Calculated properties

| formula | symmetry | system | functional | result | experimental value |
|---|---|---|---|---|---|
| 1T'-molybdenum ditelluride | - | - | PBE+D3(BJ) | volume 24.0 A^3/atom | MoTe2 (P63/mmc): volume 24.96 Å³/atom (diffraction) |
| 2H-tungsten disulphide | - | two-dimensional (2D) nanosheet, 1 layer | rev-vdW-DF2 | energy of cleavage 0.37 J m-2 | - |
| rock salt magnesium sulphide | Fm-3m | - | AM05 | calculated E_gap 2.77 eV | - |
| CaNi2As2 | I4/mmm | P replacing As, 1 in 10 | LDA | density of states within about 0.4 eV of the Fermi energy 0.543 states/eV per atom | - |